{"compound": "orthorhombic Ni₉Sn", "space_group": "Cmmm, orthorhombic", "method": "r²SCAN", "incompressibility [GPa]": 199}
{"compound": "hexagonal Nb₂Fe₃Si", "space_group": "P6₃/mmc, hexagonal", "method": "r²SCAN", "incompressibility [GPa]": 179}
{"compound": "orthorhombic MgFe₃O₄", "space_group": "Pmn2₁, orthorhombic", "method": "r²SCAN+U", "incompressibility [GPa]": 139, "experimental value": "Mg0.25Fe0.75O (alloy, Fm-3m): bulk modulus 151.3 GPa (single-crystal XRD compression to 9 GPa)"}
{"compound": "cubic CsRe₄O₁₂", "space_group": "Im3̄m, cubic", "method": "r²SCAN", "incompressibility [GPa]": 245}
{"compound": "orthorhombic Rb₃AsTeS₃", "space_group": "Pnma, orthorhombic", "method": "r²SCAN", "incompressibility [GPa]": 8}
{"compound": "tetragonal K₂InGaO₄", "space_group": "I4̄, tetragonal", "method": "r²SCAN", "incompressibility [GPa]": 56}
{"compound": "monoclinic Cu₈Al₄CrGeO₁₄", "space_group": "Cm, monoclinic", "method": "r²SCAN+U", "incompressibility [GPa]": 171}
{"compound": "orthorhombic RbNiO₂", "space_group": "Cmce, orthorhombic", "method": "r²SCAN", "incompressibility [GPa]": 45}
{"compound": "hexagonal Hf₅BAs₃", "space_group": "P6₃/mcm, hexagonal", "method": "r²SCAN", "incompressibility [GPa]": 154}
{"compound": "orthorhombic MgFeAl₂", "space_group": "Cmcm, orthorhombic", "method": "r²SCAN", "incompressibility [GPa]": 74}
{"compound": "trigonal Hf₄CrFeAl₆", "space_group": "P3̄m1, trigonal", "method": "r²SCAN", "incompressibility [GPa]": 126}
{"compound": "monoclinic K₃MnO₃", "space_group": "P2₁/c, monoclinic", "method": "r²SCAN", "incompressibility [GPa]": 43}
{"compound": "Ce3Pr", "space_group": "Pm-3m", "method": "r²SCAN", "incompressibility [GPa]": 15}
{"compound": "clausthalite (lead selenide)", "method": "r²SCAN", "incompressibility [GPa]": 52, "experimental value": "bulk modulus 54.1 GPa (298 K)"}
{"compound": "BaZnFeF7", "space_group": "P21/c", "method": "r²SCAN+U", "incompressibility [GPa]": 65}
{"compound": "Ca3AlAs3", "space_group": "Cmce", "method": "r²SCAN", "incompressibility [GPa]": 52}
{"compound": "tetragonal Mg₄Co₂Pd₅Sb₄", "space_group": "P4̄2m, tetragonal", "method": "r²SCAN", "incompressibility [GPa]": 101}
{"compound": "orthorhombic Ga₂O₃ (gallium oxide)", "space_group": "Pbcn, orthorhombic", "method": "r²SCAN", "incompressibility [GPa]": 235, "experimental value": "Ga2O3 (β, C2/m): bulk modulus 185 GPa (Voigt average from measured single-crystal stiffnesses)"}
{"compound": "tetragonal LiScCr₂Si₂", "space_group": "P4mm, tetragonal", "method": "r²SCAN", "incompressibility [GPa]": 74}
{"compound": "hexagonal Li₂Co₂NiRh₃", "space_group": "P6̄m2, hexagonal", "method": "PBEsol", "incompressibility [GPa]": 156}
{"compound": "HfO2", "space_group": "Pa-3", "method": "r²SCAN", "incompressibility [GPa]": 256, "experimental value": "HfO2 (PbCl2 type, Pnma): bulk modulus 340 GPa"}
{"compound": "tetragonal K₄Mg₂OsNbO₆F₆", "space_group": "I4/mmm, tetragonal", "method": "r²SCAN+rVV10", "incompressibility [GPa]": 121}
{"compound": "Cd3IrO6", "space_group": "R3", "method": "r²SCAN", "incompressibility [GPa]": 135}
{"compound": "triclinic Fe₂MoO₆", "space_group": "P1̄, triclinic", "method": "r²SCAN+U", "incompressibility [GPa]": 54}